DFT results

Al2AsSb [I-42d] by MACE-MPA-0 (machine-learned potential) → atomic volume 26.3 Å3/atom
Ga4Al3P3Sb4 [R3m], +6.75% shear strain between [0001] and [1-100] by HSE06 → calculated direct band gap 0.184 eV, strain-induced change in total energy 13.48 meV atom⁻¹, τ 2.563 GPa
LiBaP [P4/nmm] by HSE03 → calculated band gap 0.69 eV
TaNbMo6 [P4/mmm], +2% biaxial strain in the (100) plane by r2SCAN+SOC → atomic volume 16.5 Å3/atom
Ca3Al2Te6 [R3] by r2SCAN+D4 (remark: doubtful) → mean clamped-ion dielectric constant 5.952, mean long-wavelength refractive index 2.440
Mg2Zn2S3Te [Amm2], -3.6% uniaxial strain along [010] by r²SCAN → maximum first-shell bond length around zinc 2.568 Å, mean ε_trans 1.101 %
MgO [Fm-3m], +3% shear strain between [001] and [110] by HSE06+BSE → RI at 589 nm (incl. excitons) 1.853 [measured: unstrained MgO (Fm-3m): refractive index = 1.7 (approximate)]
LiTlS [P3m1] by N12 → minimum optical phonon frequency ω_min at the Γ point (imaginary modes negative) 94.60 cm^-1, mean clamped-ion dielectric constant 6.661, mean long-wavelength refractive index 2.581, birefringence (ne − no) 0.071
Co2NiAl [P4/mmm], at 3 GPa by r²SCAN → atomic volume 11.1 Å3/atom
AgF2H [P6_3/mmc] by PBEsol → conduction-band effective mass 0.55 mₑ
SrZn5 [F-43m] by HSE06 → formation energy from the elements -0.04 eV atom⁻¹
Heusler TiFe2Sn [Fm-3m], +1.8% shear strain between [001] and [110] by r²SCAN (remark: without LO-TO splitting) → highest Γ-point phonon frequency 282 cm^-1
Li2MgZnBi2 [P-4m2] by PET-OMat-S (machine-learned potential) → formation energy from the elements -0.28 eV atom⁻¹
Ag2AlGaS2Te2 [P1] by r²SCAN → average distance from Ga to its 2 nearest neighbors 2.323 Å
CaZn2As2 [P-3m1], -2% biaxial strain in the (0001) plane by PET-OMAD-S (machine-learned potential) → atomic volume 19.8 Å3/atom [measured: unstrained CaZn2As2 (P-3m1): volume = 21.03 Å³/atom (diffraction)]
BaAl2Te4 [Cccm] by WC → directionally averaged hole effective mass (harmonic mean) 0.589 mₑ
half-Heusler HfIrAs by HSE12s → calculated direct band gap 0.416 eV, directionally averaged hole effective mass (harmonic mean) 0.156 mₑ
SrMoF6 [I4/m], -2% uniaxial strain along [110] by r²SCAN → atomic volume 20.2 Å3/atom
Ba3Lu4O9 [R32], +3.6% shear strain between [11-20] and [1-100] by DSH → calculated band gap 6.02 eV [measured: unstrained Ba3Lu4O9 (R3): band gap = 5.64 eV (powder, diffuse reflectance)]
Y3Pt2Ga [P4/mmm] by PBEsol → N(E) within ~0.2 eV of EF 0.623 states/eV per atom, modulus of rigidity (Hill average) 37.70 GPa, polycrystalline Young's modulus (Hill) 100.0 GPa, C11 141.6 GPa, C12 76.53 GPa, C13 76.18 GPa
Ga2AlN2As [P3m1] by PET-MAD-S 1.6 (machine-learned potential) → modulus of rigidity (Hill average) 56.77 GPa, polycrystalline Young's modulus (Hill) 148.3 GPa, C11 192.4 GPa, C12 81.38 GPa, C13 85.54 GPa, C33 270.6 GPa
CsNaOsO4 [I-4], -1% biaxial strain in the (100) plane by PBEsol (remark: without LO-TO splitting) → highest Γ-point phonon frequency 888 cm^-1
In2SnS [I-42d], +2.25% uniaxial strain along [110] by mBEEF → atomic volume 31.6 Å3/atom
8H-ZnS [P6_3mc] by Stillinger-Weber (force field) (remark: without LO-TO splitting) → highest Γ-point phonon frequency 474 cm^-1 [measured: ZnS (F-43m): highest zone-centre phonon = 278 cm⁻¹ (at 16 K, by Raman scattering)]